Calculated properties

ScNdTe3 [No. 63]
functional: r2SCAN+rVV10
remark: without scattering by electrons
lattice thermal conductivity along a at 300 K by the Boltzmann equation in r2SCAN: 3.04 W/(m K)
lattice thermal conductivity along b at 300 K by the Boltzmann equation in r2SCAN: 1.41 W/(m K)
lattice thermal conductivity along c at 300 K by the Boltzmann equation in r2SCAN: 1.75 W/(m K)
mean lattice thermal conductivity with one isotope of each element at 300 K by the Boltzmann equation in r2SCAN: 2.10 W/(m K)
lattice thermal conductivity in its best direction at 300 K by the Boltzmann equation in r2SCAN: 3.04 W/(m K)

CsMgSbTe3 [Cmc21], (021) surface
functional: r2SCAN+rVV10
remark: perhaps lowered by a distortion
surface energy: 0.28 J/m2

epsilon-InAu3
functional: DFT-PBEsol
net moment: 0.00 μB/atom

cubic Laves phase Al2Tb
functional: r2SCAN, for the best-conducting or the mean polarisation
remark: above a zero of ε1 at 0.83 eV that is too damped to count
energy of the lowest plasmon for the best-conducting or the mean polarisation: 14.66 eV

Al4Y3(112) surface [No. 71]
functional: DFT (r2SCAN)
surface energy: 1.15 J/m2

Ba5Si8O21 [No. 9]
functional: DFT (r2SCAN)
bulk modulus: 59 GPa

rutile FeF2 [P42/mnm]
functional: Boltzmann equation in r2SCAN+U
remark: without scattering by spins
ratio of the best direction's lattice thermal conductivity to the worst's at 300 K by the Boltzmann equation in r2SCAN+U: 1.40
lattice thermal conductivity in its worst direction at 300 K by the Boltzmann equation in r2SCAN+U: 8.05 W/(m K)
mean lattice thermal conductivity in r2SCAN+U at 300 K: 9.11 W/(m K)

Hf2Pt3Zn [P4mm], (001) surface
functional: DFT (r2SCAN)
surface energy: 1.87 J/m2

YSc2Te4 [C2/m]
functional: r2SCAN+rVV10
net moment: 0.00 μB/atom

Ga2Sr5 [No. 15]
functional: DFT (r2SCAN)
net moment: 0.00 μB/atom

GaInMgO4(210) surface [No. 91]
functional: DFT (r2SCAN)
surface energy: 1.55 J/m2

Sr2CaSn5 [Cmcm], (101) surface
functional: DFT (r2SCAN)
surface energy: 0.53 J/m2

Ni6TbGe4 [No. 187]
functional: r2SCAN, quasi-harmonic to first order
mean linear thermal expansion at 300 K by r2SCAN: 11.7 10⁻⁶/K
mean linear thermal expansion from 300 to 1000 K by r2SCAN: 12.4 10⁻⁶/K
mean Grüneisen parameter at 300 K by r2SCAN: 1.94
thermal pressure coefficient at 300 K by r2SCAN: 5.65 MPa/K

InZr3(101) surface [No. 123]
functional: r2SCAN+rVV10
work function: 3.63 eV

Zr4MgC3 [No. 166]
functional: DFT (r2SCAN)
shear modulus: 83 GPa
Young's modulus: 203 GPa

TiGeO3 [No. 148]
functional: HSE06+D3
theoretical least direct gap: 2.43 eV
density: 4.17 g/cm³
energy above competing phases: 138 meV/atom

Ti5Ni3Li4O16(001) surface [No. 10]
functional: r2SCAN+U
surface energy: 1.02 J/m2

orthorhombic MnBiO3
functional: r2SCAN+rVV10
volume: 11.8 Å³/atom

Cd3RhLa [No. 62]
functional: DFT (r2SCAN)
net moment: 0.00 μB/atom

ordered InSb0.5P0.5 [No. 122]
functional: HSE06+D3
net moment: 0.00 μB/atom

scheelite HfGeO4
functional: hybrid DFT (HSE06)
lattice thermal conductivity in HSE06 at 300 K in the best direction: 13.75 W/(m K)

V3YO9 [No. 11]
functional: Boltzmann equation in r2SCAN
share of the lattice thermal conductivity that is tunnelling between modes at 300 K by the Boltzmann equation in r2SCAN: 25.70 %
ratio of the lattice thermal conductivity in r2SCAN at 300 K in the best direction to that in the worst: 2
lattice thermal conductivity in r2SCAN at 300 K in the worst direction: 1.44 W/(m K)
mean width of the phonons, as a share of their frequency, in r2SCAN at 300 K: 3.5 %
mean lattice thermal conductivity at 300 K by the Boltzmann equation in r2SCAN: 2.15 W/(m K)

Cr5Sr5O14 [No. 166]
functional: r2SCAN+U
volume: 12.6 Å³/atom

1T-SnS2
functional: r2SCAN+rVV10
lattice thermal conductivity along a at 300 K by the Boltzmann equation in r2SCAN: 16.11 W/(m K)
lattice thermal conductivity along b at 300 K by the Boltzmann equation in r2SCAN: 16.11 W/(m K)
lattice thermal conductivity along c at 300 K by the Boltzmann equation in r2SCAN: 2.30 W/(m K)
free path beyond which half of the heat is carried at 300 K by the Boltzmann equation in r2SCAN: 64.9 nm
mean lattice thermal conductivity with one isotope of each element at 300 K by the Boltzmann equation in r2SCAN: 11.72 W/(m K)
share of the heat-carrying phonons' scattering that is by four-phonon collisions at 300 K by the Boltzmann equation in r2SCAN: 4.2 %
observed: SnS2 (P-3m1): thermal conductivity = 3.45 W/(m K) (nanostructure, 16 nm, in the basal plane, 295 K, microfabricated thermoelectric measurement platform)